Calculated properties

When hexagonal BeNaAs in P6_3/mmc (-2% biaxial strain in the (10-10) plane) is calculated with r²SCAN, the static permittivity is 10.6.

We ran AM05 on α-quartz germanium dioxide in P3_121 (-2% uniaxial strain along [0001]) and found that its volume is 13.5 Å³/atom. Experiment gives unstrained GeO2 (P3121) a volume of 13.54 Å³/atom (298 K, diffraction).

When Ag2TeCl6 in R-3 (-0.5% biaxial strain in the (11-20) plane) is calculated with LC-ωPBE, the calculated smallest direct gap is 8.132 eV.

When orthorhombic Pt5IrMo2 in Amm2 (+2% biaxial strain in the (001) plane, other dimensions held) is calculated with PET-OMat-S (machine-learned potential), the energy relative to the unstrained cell is 21.58 meV/atom and the mean in-plane stress, positive in tension is 10.67 GPa.

When monoclinic NbMg5O6 in C2/m is calculated with MVS (remark: doubtful: a missing or small moment may come from starting with too little spin, or none), the density of states within about 0.4 eV of the Fermi level is 0.567 states/eV per atom.

We ran HSE12 on hexagonal PbCuSc in P6_3mc and found that its calculated band gap is 0.00 eV.

When ScAl6GaN8 in P3m1 is calculated with SOGGA11-X, the onset of strong absorption (10 per μm) is 6.938 eV, the reflectance at 589 nm is 10.45 %, the refractive index at 589 nm is 1.955, the extinction coefficient at 589 nm is 0.000, the refractive index at 193 nm is 2.385 and the extinction coefficient at 193 nm is 0.102.

We ran PBE0 on monoclinic Tl3RbCs2I6 in C2/m (-1.2% biaxial strain in the (001) plane) and found that its calculated smallest direct gap is 4.595 eV.

When triclinic C12H11Cl3CoN6 in P-1 (at 0.5 GPa) is calculated with SevenNet-0+D3(BJ) (machine-learned potential) (remark: without LO-TO splitting), the top optical phonon is 3234 cm-1.

We ran r²SCAN on hexagonal CdAu5 in P-62m (on the lattice of Au5Zn) and found that its calculated band gap is 0.00 eV.

We ran rev-vdW-DF2 on monoclinic Ga3InFe2Se8 in C2 (spins ferromagnetic) and found that its net moment is 0.57 μB/atom.

When Zr2V2Si3 in C2/m is calculated with PET-OMAD-S (machine-learned potential), the volume is 15.5 Å³/atom.

We ran PBEsol on monoclinic PbMg2O4 in C2/m and found that its refractive index at 193 nm is 2.365, its extinction coefficient at 193 nm is 0.819 and its long-wavelength refractive index (mean over directions) is 2.167.

We ran r²SCAN-L on TiCoPtAl in Pmma (+1.5% uniaxial strain along [010], other dimensions held) and found that its density of states within about 0.2 eV of the Fermi level is 0.706 states/eV per atom.

When cubic rhodium in Fm-3m (+1% biaxial strain in the (110) plane) is calculated with SevenNet-0 (machine-learned potential), the volume is 14.4 Å³/atom. Experimentally, unstrained Rh (Fm-3m) has a volume of 13.75 Å³/atom (diffraction).

We ran vdW-DF-C09 on tetragonal magnesium acetylide in P4_2/mnm (+1.5% biaxial strain in the (110) plane, other dimensions held) and found that its mean electron mass is 0.43 m_e.